Calculated properties

With DFT (LDA), we obtain for the (110) surface of L10 CoNi (P4/mmm) (5.1 Å film) a work function Φ of 4.96 eV. Measurements on B2Ru3Y (P6/mmm) find a volume of 13.13 Å³/atom (diffraction). With DFT-PBE, we obtain for B<sub>2</sub>Ru<sub>3</sub>Y (P6/mmm) an average volume per atom of 13.2 Å³ per atom. Calculations on a (0001) slab of corundum-type rhodium(III) oxide (t<sub>film</sub> = 7.0 Å) with DFT-PBE yield an ionization potential (IP) of 4.88 eV. Calculations on Vac<sub>Mo</sub><sup>0</sup> in MoSSe<sub>3</sub>Ta (P3m1) (24-atom cell, chemical potentials of the pure elements) with PET-MAD-S 1.6 (machine-learned potential) (remark: doubtful: it includes the strain energy of another functional's geometry) yield a formation energy of 5.25 eV. With DFT-PBEsol, we obtain for a (11-20) film of SrMg2CO (about 8 Å thick (on the ordered crystal's own axes), with Ca for the outermost Sr) a mean NN distance of 2.129 Å, a thickness excluding van der Waals radii of 6.058 Å and a nearest-neighbour distance from a substitution site to the rest of the slab of 2.295 Å. With DFT-r2SCAN, we obtain for a (10-10) slab of CdCoO<sub>2</sub> (R-3m) (t<sub>film</sub> = 5.3 Å) a calculated bandgap of 0.00 eV. Calculations on Vac<sub>Ta</sub><sup>0</sup> in K<sub>3</sub>NbO<sub>9</sub>Ta<sub>2</sub> (P-3m1) (simulation box of 30 atoms) with DFT-PBE yield a largest local spin magnetic moment μ<sub>spin</sub> of 0.834 Bohr magnetons. With MACE-MPA-0+D3(BJ) (machine-learned potential), we obtain for Vac<sub>N</sub><sup>0</sup> (next to 4 Al, 1 Ga and 1 Sc) in Al<sub>6</sub>GaN<sub>8</sub>Sc (C2/m) (48-atom cell, chemical potentials of the pure elements) a formation energy of 3.93 eV. Calculations on TiNbGeSi3 (C2) with DFT-r2SCAN yield a unit-cell edge length a of 4.846 Å, a lattice parameter b of 8.408 Å, a c of 4.962 Å, a D<sub>calc</sub> of 5.601 g/cc, a mean NN distance of 2.562 Å and a lattice parameter β (conventional cell) of 119.2 degrees. With DFT-r2SCAN, we obtain for a neutral H interstitial in HfZrN2 (P-1) (32-atom cell, from the pure elements) (remark: doubtful: it includes the strain energy of another functional's geometry) a formation energy of 1.25 eV. Calculations on a (11-20) slab of ordered Hg<sub>0.5</sub>Zn<sub>0.5</sub>S (P3m1) (t<sub>film</sub> = 4.0 Å) with PET-OMat-S (machine-learned potential) yield an E<sub>surf</sub> of 0.15 J/m2. Calculations on Cs<sub>2</sub>Rb (Fmmm) with revPBE+D3(BJ) yield a near-Fermi-level density of states (DOS, window half-width ≈ 0.4 eV) of 1.069 states/eV per atom. Calculations on Al<sub>4</sub>MgO<sub>8</sub>Zn (F-43m) with MS2 (remark: doubtful: it includes the strain energy of another functional's geometry) yield a ZnAl<sub>2</sub>O<sub>4</sub>–MgAl<sub>2</sub>O<sub>4</sub> mixing energy (Fd-3m endmembers as reference) of -1.859 meV per atom. With PET-OMat-S (machine-learned potential), we obtain for As<sub>Se</sub> in S<sub>3</sub>SeVW (P3m1) (1-in-4 replacement) (remark: doubtful: it includes the strain energy of another functional's geometry) a ΔE<sub>sub</sub> of 1.20 eV. Calculations on Cd<sub>Zn</sub><sup>0</sup> in CdMgO<sub>3</sub>Zn (P3m1) (24-atom cell, chemical potentials of the pure elements) with RPBE (remark: doubtful: it includes the strain energy of another functional's geometry) yield a formation energy of 1.45 eV. With PET-OMat-S+D3(BJ) (machine-learned potential), we obtain for InScGa2Al2N6 (Cm) a compression modulus of 165 GPa. With HSE06@PBE, we obtain for a two-dimensional crystal of Ge<sub>2</sub>HSi<sub>2</sub> (fluorine replacing the outermost hydrogen) a calculated bandgap of 0.91 eV. Calculations on ordered AgBr<sub>0.75</sub>Cl<sub>0.25</sub> (Pm-3m) with DFT (LDA) yield an AgCl–AgBr mixing energy (Fm-3m endmembers as reference) of 6.889 meV per atom. With DFT-PBEsol, we obtain for a (11-20) slab of PbSb2O6-type calcium metaantimonate (t<sub>film</sub> = 10.5 Å) an electron affinity of 5.40 eV. With BLYP, we obtain for Vac<sub>O</sub><sup>0</sup> in ClNa<sub>3</sub>O (Pm-3m) (35-atom cell, chemical potentials of the pure elements) (remark: doubtful: it includes the strain energy of another functional's geometry) a formation energy of 5.66 eV. Calculations on Cd<sub>4</sub>O<sub>3</sub>S (Pm-3m) with DFT-r2SCAN yield an average volume per atom of 14.9 Å³ per atom. Calculations on a (110) slab of zincblende Si<sub>0.5</sub>Ge<sub>0.5</sub> (H-passivated thin film, t = 7.9 Å) with HSE06@PBE yield an ionization potential (IP) of 4.93 eV. With DFT-PBE, we obtain for a neutral Pb vacancy in tetragonal PbTiO3 (P4mm) (under +0.5% of biaxial strain in the (001) plane, 30-atom cell, from the pure elements) a formation energy of 4.37 eV. Calculations on Cu<sub>Al</sub><sup>0</sup> (next to 4 Al, 2 Cu and 6 Ta) in AlCuTa (Amm2) (simulation box of 36 atoms) with DFT-PBEsol (remark: doubtful) yield a near-Fermi-level density of states (DOS, window half-width ≈ 0.4 eV) of 0.634 states/eV per atom.